Calculated properties

Q: What does GW (G0W0@PBE) give for SnGe3Se3Te (Pm)?
A: The computed electronic band gap is 0.51 eV.

Task: estimate the r²SCAN+rVV10 result for InVTe$_{4}$ (P$\bar{6}$m2, No. 187) (remark: doubtful).
Answer: computed electronic band gap 0.00 eV

Q: What does PBEsol give for Ti2TaCo6Al3 (Pmm2)?
A: The computed electronic band gap is 0.00 eV.

When unstrained MnF2 (rutile, P42/mnm) is measured, the band gap is 9.0 eV.
Q: What does HSE06 give for MnF$_{2}$ (P4$_{2}$/mnm, No. 136) (lattice parameters set to NiF$_{2}$ values)?
A: The computed electronic band gap is 4.75 eV.

Q: What does PBE give for Sr2ZrSnO6 (I4/m)?
A: The computed electronic band gap is 3.95 eV.

Q: What does PBEsol give for HfWO5 (Pmn21)?
A: The computed electronic band gap is 0.81 eV.

Experiment gives Ga0.5In0.5As (alloy, F-43m) a band gap of 0.81 eV.
Q: What does revPBE+D3(BJ) give for CuAu-I ordered InGaAs2 (P-4m2)?
A: The computed electronic band gap is 0.00 eV.

Task: estimate the HSE06@PBE result for ordered Ta$_{1.5}$Nb$_{0.5}$O$_{5}$ (Pm, No. 6).
Answer: computed electronic band gap 3.93 eV

Q: What does HSE03 give for ordered K$_{0.5}$Na$_{2}$Li$_{0.5}$Sb (R$\bar{3}$m, No. 166)?
A: The computed electronic band gap is 0.74 eV.

Q: What does LDA give for Mo3ReS8 (P-6m2) (-3% uniaxial strain along [1-100])?
A: The computed electronic band gap is 0.00 eV.

Task: estimate the HSEsol result for Rb$_{2}$NiTe$_{2}$ (Immm, No. 71) (applied [100]–[010] shear of +1.5%) (remark: doubtful: the k-points may have missed a band edge, or a crossing of bands).
Answer: computed electronic band gap 1.30 eV

Task: estimate the PBEsol result for Zn$_{3}$As$_{2}$O$_{8}$ (C2/c, No. 15) (lattice parameters set to Zn$_{3}$P$_{2}$O$_{8}$ values).
Answer: computed electronic band gap 2.21 eV

Q: What does HSE06@PBE give for In2Si2O7 (Fd-3m) (at 6 GPa)?
A: The computed electronic band gap is 3.89 eV.

Q: What does GW (G0W0@PBE) give for HAuO$_{2}$ (Pmn2$_{1}$, No. 31)?
A: The computed electronic band gap is 3.03 eV.

When BaZrO3 (Pm-3m) is measured, the band gap is 5.0 eV (perovskite, powder, optical spectroscopy).
Q: What does GW (G0W0@PBE) give for cubic BaZrO$_{3}$ (Pm$\bar{3}$m, No. 221) (R3m starting geometry)?
A: The computed electronic band gap is 4.61 eV.

Q: What does HSE06 give for a two-dimensional structure of GeSSe (lattice parameters set to SnSSe values)?
A: The computed electronic band gap is 1.03 eV.

Q: What does PBEsol give for Pb2ZrTiO6 (Amm2)?
A: The computed electronic band gap is 2.14 eV.

Experimentally, TiOF2 (cubic, Pm-3m) at ambient pressure has a band gap of 2.97 eV (powder, UV-Vis diffuse reflectance).
Task: estimate the GW (G0W0@LDA) result for TiOF$_{2}$ (P4/mmm, No. 123) (under 3 GPa) (remark: doubtful: the step to a band edge, which was taken from another method's bands, may not hold here).
Answer: computed electronic band gap 4.21 eV

Q: What does PBE give for Cu$_{2}$InScO$_{4}$ (P2/m, No. 10)?
A: The computed electronic band gap is 1.06 eV.

Q: What does PBEsol give for ordered Hf$_{0.75}$Zr$_{0.25}$O$_{2}$ (P$\bar{4}$m2, No. 115) (-0.8% equibiaxial strain in (100))?
A: The computed electronic band gap is 4.21 eV.

Q: What does HSEsol give for ordered CdBeS$_{1.5}$Te$_{0.5}$ (P3m1, No. 156)?
A: The computed electronic band gap is 0.32 eV.

Q: What does r²SCAN give for ordered Sn$_{0.5}$Ge$_{0.5}$Te (P4/mmm, No. 123) (+1% equibiaxial strain in (001))?
A: The computed electronic band gap is 0.00 eV.

Q: What does PBE+D3(BJ) give for Cu6STe5 (Pmm2) (+1.5% biaxial strain in the (001) plane, other dimensions held)?
A: The computed electronic band gap is 0.00 eV.

Task: estimate the HSE06@PBE result for ordered In$_{0.25}$Ga$_{0.5}$Al$_{0.25}$Se (P3m1, No. 156) (-1% equibiaxial strain in (0001)).
Answer: computed electronic band gap 1.57 eV